Within optB88-vdW, MnCoNi6 (P4/mmm) (+1.6% biaxial strain in the (001) plane, other dimensions held) (remark: doubtful: it includes the strain energy of another functional's geometry) is found to have a total energy per atom referenced to zero strain of -9.781 meV/atom. Within MACE-MPA-0 (machine-learned potential), Ba$_{3}$HfTi$_{2}$O$_{9}$ (Cm, no. 8) (-0.75% biaxial strain in the (001) plane) is found to have a total energy per atom referenced to zero strain of 1.330 meV/atom and a mean in-plane normal stress in the tension-positive convention of -2.052 GPa. Within PET-MAD-S 1.6 (machine-learned potential), Pb2CGe (R3m) is found to have an enthalpy of formation of 0.97 eV per atom. Within LDA, MgCo$_{2}$O$_{3}$ (Imm2, no. 44) (remark: not the ground state) is found to have a computed E$_{gap}$ of 0.00 eV. wurtzite boron arsenide (+1% biaxial strain in the (0001) plane) was studied in GGA-PBE, where its volume per atom equals 14.2 Å3/atom. Measurements on unstrained BAs (F-43m) find a volume of 13.63 Å³/atom (diffraction). TiGeSi$_{2}$N$_{4}$O$_{2}$ (P1, no. 1) (+1% uniaxial strain along [010]) was studied in GGA-PBE, where its direction-averaged hole mass m$_{h}$ (harmonic mean) equals 2.701 mₑ, its total energy per atom referenced to zero strain equals 0.582 meV/atom and its axial stress under uniaxial loading (tensile positive) equals 1.456 GPa. B2 MgAu (Pm$\bar{3}$m, no. 221) was studied in LAK, where its computed E$_{gap}$ equals 0.00 eV. Within HSE06@PBE, Zn$_{2}$HfSnO$_{6}$ (R3, no. 146) (+1.6% biaxial strain in the (10-10) plane, other dimensions held) is found to have a computed E$_{gap}$ of 4.11 eV.